FeCo2Ni9 [P4/mmm] / SevenNet-0 (machine-learned potential) / shear modulus (Hill average) 64.82 GPa / Young's modulus (Hill average) 174.6 GPa / elastic constant C11 240.2 GPa / elastic constant C12 166.2 GPa / elastic constant C13 165.2 GPa / elastic constant C33 236.7 GPa
PbZn2O3 [Immm], on the lattice of BaZn2O3 / optB88-vdW / shear modulus (Hill average) 37.39 GPa / Young's modulus (Hill average) 99.76 GPa / Poisson's ratio (Hill average) 0.334 / longitudinal speed of sound in a polycrystal 4.367 km/s / transverse speed of sound in a polycrystal 2.181 km/s
WRhPd6 [P4/mmm] / SevenNet-l3i5 (machine-learned potential) / shear modulus (Hill average) 57.28 GPa / Young's modulus (Hill average) 156.6 GPa / elastic constant C11 285.8 GPa / elastic constant C12 125.2 GPa / elastic constant C13 176.0 GPa / elastic constant C33 245.1 GPa
anatase-type SnO2 / SG4 / shear modulus (Hill average) 50.08 GPa / Young's modulus (Hill average) 135.3 GPa / energy relative to the Pbca structure 14.66 meV/atom / Poisson's ratio (Hill average) 0.350 / longitudinal speed of sound in a polycrystal 5.995 km/s [measured: SnO2 (P42/mnm): shear modulus = 98 GPa (polycrystal, 293 K), Young's modulus = 236 GPa (298 K), Poisson's ratio = 0.29 (298 K), longitudinal speed of sound = 6.91 km/s (polycrystal, ultrasonic)]
GeGaPSe [P3m1] / rev-vdW-DF2 / shear modulus (Hill average) 22.81 GPa / Young's modulus (Hill average) 55.66 GPa / elastic constant C11 115.9 GPa / elastic constant C12 24.69 GPa / elastic constant C13 16.12 GPa
La4In5O13 [Pbam] / SevenNet-0 (machine-learned potential) / shear modulus (Hill average) 44.82 GPa / Young's modulus (Hill average) 120.4 GPa / Poisson's ratio (Hill average) 0.343 / longitudinal speed of sound in a polycrystal 5.200 km/s / transverse speed of sound in a polycrystal 2.542 km/s / elastic Debye temperature 348.2 K
TaTiW2 [P42/mmc] / PET-OMat-S (machine-learned potential) / shear modulus (Hill average) 36.60 GPa / Young's modulus (Hill average) 103.6 GPa / highest zone-centre vibration of the computed cell 248.3 cm⁻¹ / energy relative to the Fm-3m order 5.333 meV/atom / Poisson's ratio (Hill average) 0.415 / longitudinal speed of sound in a polycrystal 4.107 km/s
Zn2Ti2SnO8 [C2/m] / SevenNet-0 (machine-learned potential) / shear modulus (Hill average) 44.05 GPa / Young's modulus (Hill average) 118.2 GPa / Poisson's ratio (Hill average) 0.342 / longitudinal speed of sound in a polycrystal 6.042 km/s / transverse speed of sound in a polycrystal 2.961 km/s / elastic Debye temperature 432.1 K
HfBi2Sb [Cmc21] / MACE-MPA-0 (machine-learned potential) / shear modulus (Hill average) 25.73 GPa / Young's modulus (Hill average) 68.95 GPa / Poisson's ratio (Hill average) 0.340 / longitudinal speed of sound in a polycrystal 3.083 km/s / transverse speed of sound in a polycrystal 1.519 km/s / elastic Debye temperature 169.8 K
Rb2O [R-3m] / DFT-PBEsol / shear modulus (Hill average) 2.67 GPa / Young's modulus (Hill average) 6.71 GPa / elastic constant C11 24.04 GPa / elastic constant C12 5.35 GPa / elastic constant C13 2.86 GPa
NbWGe2Si2 [C2/m] / PET-OMAD-S (machine-learned potential) / shear modulus (Hill average) 129.7 GPa / Young's modulus (Hill average) 311.6 GPa / Poisson's ratio (Hill average) 0.201 / longitudinal speed of sound in a polycrystal 6.190 km/s / transverse speed of sound in a polycrystal 3.786 km/s / elastic Debye temperature 508.9 K
Ti2CoAl5 [P4/mmm] / EAM (force field) / shear modulus (Hill average) 38.16 GPa / Young's modulus (Hill average) 100.7 GPa / elastic constant C11 160.7 GPa / elastic constant C12 50.04 GPa / elastic constant C13 74.29 GPa / elastic constant C33 117.5 GPa